Formula  Symmetry  Case  Functional  V/N [A^3/atom]  experiment
tetragonal barium silver sulfide BaAg₂S₂  I4₁/amd, No. 141  -  PET-OMat-S (machine-learned potential)  27.6  BaAg2S2 (P-3m1): volume 23.97 Å³/atom (diffraction)
triclinic ZnIn₃AsSe₄  P1, No. 1  -  hybrid DFT (HSE06)  28.3  -
tetragonal intermetallic Ir₂InGa  P4/mmm, No. 123  -  MACE-MPA-0 (machine-learned potential)  15.6  -
monoclinic Cd₃Zn₃O₂Te₄  Cm, No. 8  -  DFT (r2SCAN)  25.7  -
rhombohedral GaAlB₃N₅  R3m, No. 160  -  BLYP+D3  8.1  -
trigonal barium strontium telluride BaSr₂Te₃  P3̄m1, No. 164  -  PET-OMAD-S (machine-learned potential)  37.9  -
hexagonal intermetallic VCuNi  P6̄m2, No. 187  -  vdW-DF  12.6  -
orthorhombic intermetallic TaW₂Mo  Immm, No. 71  -  DFT (r2SCAN)  16.3  -
tetragonal intermetallic V₃W₅  P4/mmm, No. 123  -  r2SCAN+SOC  14.8  -
monoclinic Rb₂H₂Se  C2/c, No. 15  -  DFT (r2SCAN)  26.1  -
cubic intermetallic V₂WMo  Fm3̄m, No. 225  6 GPa  DFT-LDA  13.4  -
monoclinic BeIn₂SnAs₂P₂  C2, No. 5  3 GPa  DFT (PBEsol)  22.6  -
tetragonal titanium zinc germanide Ti₂ZnGe  I4/mmm, No. 139  -  mBEEF  15.1  -
Ti5Mo  Cmmm  -  DFT (r2SCAN)  16.9  -
tetragonal cadmium tin zinc telluride CdSnZn₂Te₄  I4̄, No. 82  uniaxially strained by +0.75% along [001]  r2SCANh  34.0  -
rhombohedral TeO₃  R3̄c, No. 167  biaxial ε∥ = +1.6%, (101̄0) plane  DFT (r2SCAN)  11.8  unstrained TeO3 (R-3c): volume 11.27 Å³/atom (diffraction)
tetragonal intermetallic V₈Au  I4/mmm, No. 139  biaxial ε∥ = +2%, (001) plane  DFT (r2SCAN)  13.9  -
Ag2Pd2SnSb  P4mm  -  DFT (PBEsol)  18.3  -
rhombohedral PbBrI  R3̄m, No. 166  2 GPa  DFT-LDA  33.1  -
A15 V₃Sn  -  -  DFT (PBEsol)  14.7  volume 15.39 Å³/atom (diffraction)
rhombohedral Cd₂SSe  R3m, No. 160  biaxial ε∥ = +1.5%, (0001) plane  DFT (PBEsol)  26.9  -
LiRb2N  P-4m2  -  r2SCAN+D3(BJ)  27.2  -
orthorhombic Mg₃SSe₂  Immm, No. 71  biaxial ε∥ = -1%, (001) plane  SOGGA11  19.2  -
tetragonal scandium palladium nitride Sc₃PdN  I4/mcm, No. 140  -  DFT (r2SCAN)  16.6  -